{"formula": "orthorhombic Ga4Ba5Se10", "sg": "No. 42", "xc": "r2SCAN+rVV10", "E_f [eV atom⁻¹]": -1.6}
{"formula": "tetragonal BeCd4Te5", "sg": "No. 82", "xc": "r2SCAN+rVV10", "remark": "no self-trapped carrier was found", "EST(h⁺) [eV]": 0.00}
{"formula": "triclinic MnCd31Se32", "sg": "No. 2", "case": "(100) surface plane", "xc": "r²SCAN", "surface energy [J/m2]": 0.3}
{"formula": "orthorhombic AlCo2Pr2", "sg": "No. 71", "case": "(011) surface plane", "xc": "r²SCAN", "work function [eV]": 2.6}
{"formula": "orthorhombic Cu2Sc7Te2", "sg": "No. 44", "xc": "r2SCAN+rVV10", "volume [A^3/atom]": 22}
{"formula": "monoclinic YAl7C32N16H32Br24", "sg": "No. 5", "xc": "HSE06", "theoretical band gap including spin-orbit coupling [eV]": 3.47}
{"formula": "monoclinic magnesium hydrogen selenite (Mg(HSeO3)2)", "sg": "No. 14", "xc": "r2SCAN+rVV10", "E_f [eV atom⁻¹]": -1.4}
{"formula": "FeIrBr6", "sg": "P-31c", "xc": "r2SCAN+U+rVV10", "volume [A^3/atom]": 27}
{"formula": "triclinic Ga7NiSi8O28", "sg": "No. 1", "case": "(010) surface plane", "xc": "r²SCAN", "surface energy [J/m2]": 1.2}
{"formula": "AgMg2AlTe4", "sg": "I-42m", "xc": "r2SCAN+rVV10", "volume [A^3/atom]": 32}
{"formula": "AgCu2TaSe4", "sg": "P-42m", "xc": "r²SCAN", "modulus of rigidity (G) [GPa]": 18, "E-modulus [GPa]": 45}
{"formula": "orthorhombic ordered Hf0.25Ti0.75N", "sg": "No. 65", "xc": "r²SCAN", "volume [A^3/atom]": 10}
{"formula": "rhombohedral Pt8MgCa3", "sg": "No. 160", "case": "elements: metals", "xc": "r²SCAN", "formation energy of the most stable exchange antisite pair [eV]": 0.09}
{"formula": "Ga2V3O8", "sg": "P63mc", "xc": "r²SCAN", "volume [A^3/atom]": 10}
{"formula": "hexagonal SnKSb", "sg": "No. 186", "xc": "HSE06+D3", "volume [A^3/atom]": 34, "expt.": "volume 35.89 Å³/atom (diffraction)"}
{"formula": "triclinic V2NbO6", "sg": "No. 1", "xc": "r2SCAN+U", "total magnetic moment per atom [μB per atom]": 0.0}
{"formula": "orthorhombic Cu9Ni2La3", "sg": "No. 71", "xc": "r²SCAN", "density [g/cm³]": 7.98, "signed distance to the hull of all other phases (positive above) [meV per atom]": 47, "cohesive energy (E_coh) [eV atom⁻¹]": 4.14, "electronic density of states at the Fermi level N(EF) [per eV per atom]": 0.39}
{"formula": "LiYGa4", "sg": "P-6m2", "xc": "r2SCAN+rVV10", "density [g/cm³]": 5.70, "signed distance to the hull of all other phases (positive above) [meV per atom]": -40, "cohesive energy (E_coh) [eV atom⁻¹]": 3.59, "electronic density of states at the Fermi level N(EF) [per eV per atom]": 0.07}
{"formula": "monoclinic La3AsTe3", "sg": "No. 11", "case": "(001) surface plane", "xc": "r²SCAN", "remark": "on (001), O next to La, H to La and Te, at a higher saddle than the lowest, with the bond at 1.63 Å", "transition-state (TS) energy for H2O splitting at the r2SCAN level [eV]": 0.108}
{"formula": "orthorhombic BeCdSe2", "sg": "No. 33", "case": "In(Be)", "xc": "the study of a defect in HSE06 (with r2SCAN's lattice and size correction)", "donor level below the CBM (HSE06) [eV]": 0.10, "HSE06 acceptor ionisation energy of the defect, measured from the top of the valence band [eV]": 2.71, "deepest defect level from the nearest band edge (HSE06) [eV]": 0.10}
{"formula": "Mo16TcNi31", "sg": "Fmm2", "case": "no spin", "xc": "r²SCAN", "volume [A^3/atom]": 12}
{"formula": "monoclinic cadmium sulphite (CdSO3)", "sg": "No. 14", "xc": "r²SCAN", "total magnetic moment per atom [μB per atom]": 0.0}
{"formula": "Th2Cu2In", "sg": "P4/mbm", "xc": "r²SCAN", "E_f [eV atom⁻¹]": -0.3}
{"formula": "tetragonal zinc gallium sulfide (ZnGa2S4)", "sg": "No. 111", "xc": "r²SCAN", "total magnetic moment per atom [μB per atom]": 0.0}
{"formula": "trigonal Zn2Rh3Np", "sg": "No. 164", "xc": "r²SCAN", "density [g/cm³]": 12.12, "signed distance to the hull of all other phases (positive above) [meV per atom]": -9, "cohesive energy (E_coh) [eV atom⁻¹]": 4.52, "electronic density of states at the Fermi level N(EF) [per eV per atom]": 0.48}
{"formula": "orthorhombic PtY2", "sg": "No. 62", "xc": "r²SCAN", "elongation of the Wulff shape": 1.07, "flatness of the crystal's equilibrium form": 1.043, "area fraction of the dominant facet family in the Wulff shape [%]": 25, "mean surface energy of the equilibrium morphology [J/m2]": 1.16, "E_form (5 nm NP) [eV atom⁻¹]": -0.768, "sphericity of the Wulff shape": 0.95}
{"formula": "BaGe7N10", "sg": "Pc", "xc": "r²SCAN", "theoretical energy gap [eV]": 2.9}
{"formula": "cubic Mn3Ta", "sg": "No. 225", "xc": "r²SCAN", "maximum local magnetic moment [Bohr magnetons]": 3.83, "magnetization [T]": 0.23, "magnitude of the spin polarisation P at the Fermi energy [%]": 3, "FM stabilisation energy against the most favourable competing order [meV per magnetic atom]": -61}
{"formula": "orthorhombic Na2SiN2", "sg": "No. 72", "xc": "r²SCAN", "volume [A^3/atom]": 12}
{"formula": "Nb5Te4", "sg": "I4/m", "xc": "r2SCAN+rVV10", "elongation of the Wulff shape": 1.94, "flatness of the crystal's equilibrium form": 1, "mean surface energy of the equilibrium morphology [J/m2]": 0.742, "E_form (5 nm NP) [eV atom⁻¹]": -0.326, "sphericity of the Wulff shape": 0.88}
{"formula": "ZrSe5", "sg": "Cmcm", "xc": "r2SCAN+rVV10", "bulk modulus B [GPa]": 30}
{"formula": "enargite-type copper(I) tetrathiophosphate", "xc": "DD-r2SCANH with spin-orbit coupling", "minimum direct energy gap less the fundamental gap with the dielectric-dependent hybrid DD-r²SCANH [eV]": 0.09}